First-principles data

[DFT-PBEsol] Mg3S2Se [P-6m2] (remark: without LO-TO splitting): top zone-centre optical mode = 376 cm^-1
[DFT (LDA)] zinc-blende AlAs (remark: without LO-TO splitting): top zone-centre optical mode = 358 cm^-1; vs measured: highest zone-centre phonon = 363 cm⁻¹ (zinc blende, Raman)
[DFT (LDA)] 2H-Se2W [P6_3/mmc, #194], +0.5% biaxial strain in the (0001) plane (remark: without LO-TO splitting): top zone-centre optical mode = 309 cm^-1; vs measured: unstrained Se2W (P63/mmc): highest zone-centre phonon = 310 cm⁻¹ (resonant Raman scattering)
[MACE-MPA-0 (machine-learned potential)] CsGaOSe [Pmm2, #25] (remark: without LO-TO splitting): top zone-centre optical mode = 384 cm^-1
[DFT-PBE] GaAlSb2 [P3m1] (remark: without LO-TO splitting): top zone-centre optical mode = 306 cm^-1
[PET-OMat-S (machine-learned potential)] δ-NW [P-6m2, #187], -1% uniaxial strain along [1-100] (remark: without LO-TO splitting): top zone-centre optical mode = 394 cm^-1
[PET-OMAD-S+D3(BJ) (machine-learned potential)] CdHgSSe [P3m1] (remark: without LO-TO splitting): top zone-centre optical mode = 271 cm^-1
[PW91] AgP2 [P2_1/c, #14] (remark: without LO-TO splitting): top zone-centre optical mode = 458 cm^-1
[optB88-vdW] BrClTl2 [P4/mmm, #123] (remark: without LO-TO splitting): top zone-centre optical mode = 81 cm^-1
[DFT-PBEsol] GeSiN2O [P21], -0.75% biaxial strain in the (010) plane (remark: without LO-TO splitting): top zone-centre optical mode = 990 cm^-1
[SevenNet-0 (machine-learned potential)] In8S3Se2Te3 [P4mm, #99] (remark: without LO-TO splitting): top zone-centre optical mode = 162 cm^-1
[DFT (r2SCAN)] HgIn2Se4 [I-4], +1.5% biaxial strain in the (001) plane (remark: without LO-TO splitting): top zone-centre optical mode = 210 cm^-1
[SevenNet-0 (machine-learned potential)] rutile O2Ta (remark: without LO-TO splitting): top zone-centre optical mode = 606 cm^-1
[DFT (LDA)] CuPt-ordered GaInP2 [R3m, #160], +2% biaxial strain in the (0001) plane (remark: without LO-TO splitting): top zone-centre optical mode = 355 cm^-1; vs measured: unstrained GaInP2 (alloy, F-43m): highest zone-centre phonon = 372 cm⁻¹ (infrared transmission)
[DFT-PBE] 8H-SZn, +3% uniaxial strain along [0001] (remark: without LO-TO splitting): top zone-centre optical mode = 315 cm^-1; vs measured: unstrained SZn (F-43m): highest zone-centre phonon = 277 cm⁻¹ (Raman scattering at room temperature)
[PET-OMat-S (machine-learned potential)] HgVZr [I4mm, #107] (remark: without LO-TO splitting): top zone-centre optical mode = 227 cm^-1
[DFT-PBE] TaSiC2 [P63mc] (remark: without LO-TO splitting): top zone-centre optical mode = 692 cm^-1
[DFT-PBE] Si3Sn [P-4m2, #115] (remark: without LO-TO splitting): top zone-centre optical mode = 443 cm^-1
[PBE+D3(BJ)] MoSe3TeW [P3m1, #156], -2.25% uniaxial strain along [1-100], other dimensions held (remark: without LO-TO splitting): top zone-centre optical mode = 347 cm^-1
[DFT (r2SCAN)] Cl2Co, isolated sheet (remark: without LO-TO splitting): top zone-centre optical mode = 266 cm^-1
[MACE-MPA-0 (machine-learned potential)] Cd2Hg3S3Se2 [R3m, #160] (remark: without LO-TO splitting): top zone-centre optical mode = 255 cm^-1
[SevenNet-l3i5 (machine-learned potential)] TiV [Cmmm] (remark: without LO-TO splitting): top zone-centre optical mode = 237 cm^-1
[PET-OMat-S (machine-learned potential)] Hf2NaO6Sb [I-42m, #121] (remark: without LO-TO splitting): top zone-centre optical mode = 805 cm^-1
[DFT (LDA)] GeSi2 [Imm2, #44], at 2 GPa (remark: without LO-TO splitting): top zone-centre optical mode = 502 cm^-1
[rigid-ion Morse (force field)] AlMgO4Sc [R3m, #160], at 2 GPa (remark: without LO-TO splitting): top zone-centre optical mode = 802 cm^-1; vs measured: AlMgO4Sc (alloy, R-3m) at ambient pressure: highest zone-centre phonon = 840 cm⁻¹ (polarised Raman scattering)
[RPBE+D3] AlLaLi2 [Fm-3m, #225] (remark: without LO-TO splitting): top zone-centre optical mode = 314 cm^-1
[DFT-PBEsol] ReW3 [Immm, #71], +1.5% uniaxial strain along [001] (remark: without LO-TO splitting): top zone-centre optical mode = 207 cm^-1
[r2SCAN+rVV10] Hf2SSe3 [P3m1, #156] (remark: without LO-TO splitting): top zone-centre optical mode = 307 cm^-1
[PET-OMAD-S (machine-learned potential)] AsGa2N [P-4m2, #115], +1.12% shear strain between [100] and [001] (remark: without LO-TO splitting): top zone-centre optical mode = 471 cm^-1
[SevenNet-0 (machine-learned potential)] BaBiLi [P-62m, #189], +1% uniaxial strain along [0001] (remark: without LO-TO splitting): top zone-centre optical mode = 197 cm^-1
[MACE-MPA-0 (machine-learned potential)] Sr2PdO3 [Immm], -0.75% biaxial strain in the (100) plane (remark: without LO-TO splitting): top zone-centre optical mode = 550 cm^-1
[DFT-PBEsol] B2 AlRu [Pm-3m, #221], -1.5% uniaxial strain along [001] (remark: without LO-TO splitting): top zone-centre optical mode = 327 cm^-1